Computed values

HSE06, corrected for spin-orbit coupling run on cubic germanium(II) telluride (No. 225) finished: calculated least direct gap = 0.30 eV
rev-vdW-DF2 run on ilmenite NaBiO3 (R-3) finished: lattice constant a = 5.642 Å, lattice constant c = 15.951 Å; vs expt.: a = 5.567, c = 15.989 Å (neutron powder diffraction)
r2SCAN meta-GGA run on MoPt2-type Pt2V finished: cohesive energy = 5.94 eV per atom
RPBE run on C14 LaOs2 finished: net magnetic moment = 0.0 μB/atom
B3LYP run on cubic trisilver phosphate, r2SCAN-optimized structure finished: calculated least direct gap = 2.28 eV
B3LYP run on sulvanite copper niobium sulfide finished: volume = 23 Å³/atom; vs expt.: volume = 20.80 Å³/atom (294 K, diffraction)
r²SCAN, corrected for spin-orbit coupling run on monoclinic MoO7TeZn2 (No. 4) finished: formation energy = -1.7 eV/atom
vdW-DF3-opt2 run on tetragonal dimanganese boride finished: lattice constant a = 5.036 Å, lattice constant c = 4.104 Å; vs expt.: a = 5.149, c = 4.209 Å (tetragonal)
vdW-DF3-opt2 run on TaFe2 (P63/mmc) finished: net magnetic moment = 0.1 μB/atom
revPBE run on chalcopyrite silver indium disulfide (No. 122) finished: formation energy = -0.4 eV/atom
PBE0 run on cubic BaZrO3 (Pm-3m) finished: bulk modulus = 166 GPa
r²SCAN+D3 run on rhombohedral GeNa2S4Sr (No. 161) finished: formation energy = -1.4 eV/atom